DFT results

triclinic Fe3Ni5Si6B2 in P1 by DFT-r2SCAN => G 112 GPa, Young's modulus E 288 GPa
orthorhombic RbBiO3 in Pmmm by r²SCAN+rVV10 => ΔHf -1.25 eV atom⁻¹
orthorhombic CsBeAsO4 in Pna21 by r²SCAN0 => calculated smallest valence-to-conduction band separation at the same k-point 7.48 eV, mass per unit volume 4.40 g/cm^3, energy relative to the most stable decomposition products -63 meV/atom
triclinic TlCdVO4 in P1 by DFT-r2SCAN => volume 18.2 Å³/atom
tetragonal Tl2SrSnTe4 in I-42m by r²SCAN+rVV10 => bulk modulus 24 GPa
tetragonal K2LiNbF6 in I4/mmm by DFT-r2SCAN => volume 13.8 Å³/atom
triclinic NaFeCrF6 in P1 by DFT-PBE => largest atomic magnetic moment 3.42 Bohr magnetons, volume magnetization μ0M 0.10 T, magnitude of the spin polarization at the Fermi level 100 %, energy of the lowest non-ferromagnetic order relative to the ferromagnetic state -15 meV per magnetic atom
trigonal Cs2LiIrCl6 in P-3m1 by r²SCAN+rVV10 => net magnetization 0.00 μB/atom
trigonal Ca6La2O9 in P-31m by DFT-r2SCAN => net magnetization 0.00 μB/atom
tetragonal GdPaO4 in I41/amd by DFT-r2SCAN => bulk modulus 207 GPa
NiCr(BO3)2 in R-3 by r²SCAN+U => net magnetization 0.00 μB/atom
Rb2NaCrCl6 in Fm-3m by r²SCAN+U+rVV10 => net magnetization 0.00 μB/atom
orthorhombic GdU2O6F in Aem2 by the learned potential PET-OMATPES, at its own relaxed structure and not DFT's => MLIP-relaxed volume 12.30 Å³/atom, MLIP formation energy (MLIP-relaxed structures) -3.697 eV atom⁻¹, formation energy with respect to competing phases, with relaxations and energies from the same ML interatomic potential 55 meV/atom
NaNbO3 in Cmcm by DFT-PBE => volume 12.2 Å³/atom; vs measured: NaNbO3 (Pbcm): volume 11.92 Å³/atom (diffraction)
rhombohedral Tm2Te3 in R-3m, non-spin-polarized by r²SCAN+rVV10 => G 17.5 GPa, Young's modulus E 43.5 GPa
rhombohedral Li2Ta2Ir3Al in R3m by DFT-PBE => net magnetization 0.00 μB/atom
tetragonal Ba3SrLu2Bi2O12 in P-4m2 by DFT-r2SCAN => relative mass loss Δm/m0 for the first O2 release step 1.1 %
NaCuZr2F11 in P-1 by DFT-r2SCAN => mass per unit volume 3.78 g/cm^3, energy relative to the most stable decomposition products 13 meV/atom, cohesion energy 5.21 eV atom⁻¹
tetragonal CoNi3Be4 in P4/mmm by DFT-r2SCAN => bulk modulus 204 GPa
orthorhombic LiBi2CuS4 in Cmcm by r²SCAN+rVV10 => net magnetization 0.00 μB/atom
ScPdAs in P-62m by DFT-r2SCAN => mass per unit volume 7.30 g/cm^3, cohesion energy 4.87 eV atom⁻¹, density of states at the Fermi energy 0.134 per eV per atom
tetragonal EuNiSi3 in I4mm by DFT-r2SCAN => net magnetization 1.33 μB/atom
tetragonal La5Cu2O10 in I4/mmm by DFT-PBE => mass per unit volume 6.44 g/cm^3, energy relative to the most stable decomposition products 61 meV/atom, cohesion energy 6.11 eV atom⁻¹, density of states at the Fermi energy 0.46 per eV per atom
TlYZr2S6 in P63/mcm by r²SCAN+rVV10 => volume 27.9 Å³/atom
tetragonal BaRu2B2 in I4/mmm by DFT-r2SCAN => mass per unit volume 6.63 g/cm^3, cohesion energy 5.77 eV atom⁻¹, density of states at the Fermi energy 0.48 per eV per atom
rhombohedral BaGe2Br6 in R3 by vdW-DF-cx => ΔHf -1.07 eV atom⁻¹
orthorhombic BN in Amm2 by DFT-r2SCAN => net magnetization 0.00 μB/atom
spinel CdCr2Se4 in Fd-3m by r²SCAN+rVV10 => largest atomic magnetic moment 2.94 Bohr magnetons, volume magnetization μ0M 0.45 T; vs measured: saturation magnetisation 0.448 T (spinel, 4.2 K)
Hf3Ga2 in Cmmm by DFT-r2SCAN => mass per unit volume 11.60 g/cm^3, energy relative to the most stable decomposition products 167 meV/atom, cohesion energy 5.32 eV atom⁻¹, density of states at the Fermi energy 0.87 per eV per atom
rhombohedral TlBiSe2 in R-3m by HSEsol => calculated smallest valence-to-conduction band separation at the same k-point 0.39 eV, mass per unit volume 8.19 g/cm^3, energy relative to the most stable decomposition products -47 meV/atom
tetragonal scheelite BiVO4 by DFT-HSE06 => calculated smallest valence-to-conduction band separation at the same k-point 3.33 eV
tetragonal Mn5Fe2O4S4 in I-4m2 by DFT-r2SCAN => largest atomic magnetic moment 4.13 Bohr magnetons, volume magnetization μ0M 0.24 T, energy of the lowest non-ferromagnetic order relative to the ferromagnetic state -372 meV per magnetic atom